Q: What does r²SCAN give for Y3Cu4Ge2Si2 (Immm, #71)?
A: The volume is 17.2 Å³/atom.

Task: estimate the r2SCAN+rVV10 result for C13H10Br2N2 (C2/c).
Answer: volume 11.0 Å³/atom

Task: estimate the r²SCAN result for Sc2Pd9Ag (P4/mmm, #123).
Answer: volume 15.6 Å³/atom

Task: estimate the r²SCAN result for La4Ru2Ag5 (P2/m, #10).
Answer: volume 24.4 Å³/atom

Task: estimate the r²SCAN result for MnIn2IO8 (Cmmm, #65).
Answer: volume 12.0 Å³/atom

Task: estimate the r2SCAN+rVV10 result for SrAu2Bi2 (I4/mmm, #139).
Answer: volume 27.6 Å³/atom

Measurements on TaSe2 (P63/mmc) find a volume of 21.67 Å³/atom (diffraction).
Q: What does r2SCAN+rVV10 give for TaSe2 (C2/m, #12)?
A: The volume is 22.1 Å³/atom.

Q: What does r²SCAN give for La3Rh4P4 (Immm, #71)?
A: The volume is 18.6 Å³/atom.

Task: estimate the r2SCAN+rVV10 result for La6SbAs5 (C2/m, #12).
Answer: volume 30.3 Å³/atom

Task: estimate the r²SCAN result for La3Cu4Sn4 (Immm).
Answer: volume 22.9 Å³/atom

Q: What does r²SCAN give for Ba4Au3Br (Cmmm, #65)?
A: The volume is 37.8 Å³/atom.

Task: estimate the r²SCAN result for Ti3Al2 (R-3m, #166).
Answer: volume 16.5 Å³/atom

Q: What does r²SCAN give for Rb2KAl3F12 (R-3m)?
A: The volume is 14.3 Å³/atom.

Task: estimate the r²SCAN result for Ru2HfGa (Fm-3m, #225).
Answer: volume 15.2 Å³/atom

Q: What does r²SCAN give for BaSr2Y6O12 (P-6)?
A: The volume is 15.0 Å³/atom.

Q: What does r²SCAN give for Cu7ZnAl4 (P-1, #2)?
A: The volume is 12.6 Å³/atom.

Q: What does r2SCAN+rVV10 give for Sr3Ag2Sb4 (C2/m, #12)?
A: The volume is 29.1 Å³/atom.

Q: What does r²SCAN give for Y9Al5S21 (R3, #146)?
A: The volume is 21.0 Å³/atom.

Q: What does r²SCAN give for SrMg(SO4)2 (R-3, #148)?
A: The volume is 11.8 Å³/atom.

Task: estimate the r2SCAN+rVV10 result for C17H6F4I2N2O (P-1, #2).
Answer: volume 12.6 Å³/atom

Q: What does r²SCAN give for Ti3Ta2Nb2 (C2/m, #12)?
A: The volume is 17.8 Å³/atom.

Task: estimate the r2SCAN+rVV10 result for Ca3ZnP (Pnma).
Answer: volume 27.5 Å³/atom

Q: What does r²SCAN give for Ti2IrB2 (P4/mbm, #127)?
A: The volume is 11.1 Å³/atom.

Task: estimate the r2SCAN+U result for Fe2Ti3V(PO4)6 (P1).
Answer: volume 12.3 Å³/atom

Q: What does r²SCAN give for Ca3Rh2In2 (Pbcm)?
A: The volume is 24.4 Å³/atom.

Task: estimate the r²SCAN result for K3ReCl2F6 (C2/m).
Answer: volume 19.9 Å³/atom

Q: What does r2SCAN+rVV10 give for LiAgIn2Te4 (I-42m, #121)?
A: The volume is 32.8 Å³/atom.

Task: estimate the r²SCAN result for Pt5SiBi (P4/mmm, #123).
Answer: volume 16.8 Å³/atom

Task: estimate the r2SCAN+U+rVV10 result for Rb6V3Br14 (P3, #143).
Answer: volume 35.1 Å³/atom

Experimentally, Sr2Cu2TeO6Br2 (P21/c) has a volume of 17.55 Å³/atom (291 K, diffraction).
Q: What does r2SCAN+U give for Sr2Cu2TeO6Br2 (P21/c, #14)?
A: The volume is 17.8 Å³/atom.

Task: estimate the r²SCAN result for Sr3Ni7N4 (Immm, #71).
Answer: volume 15.8 Å³/atom

Task: estimate the r²SCAN result for SrNpVO6 (P312, #149).
Answer: volume 14.5 Å³/atom